{"formula": "LiI", "sg": "P63mc", "xc": "DFT-PBE", "volume [Å³/atom]": 33.6, "observed": "LiI (Fm-3m): volume = 27.00 Å³/atom (diffraction)"}
{"formula": "trigonal Te", "sg": "P3_121", "case": "at 6 GPa", "xc": "PBE+D3(BJ)", "volume [Å³/atom]": 28.4, "observed": "Te (P3221) at ambient pressure: volume = 33.77 Å³/atom (diffraction)"}